{"compound": "cubic perovskite barium titanium oxide", "system": "biaxially strained by -4.5% in the (001) plane", "expt.": "unstrained BaTiO3 (Pm-3m): volume = 12.86 Å³/atom (diffraction)", "method": "DFT-PBE", "mean atomic volume [A^3/atom]": 12.4}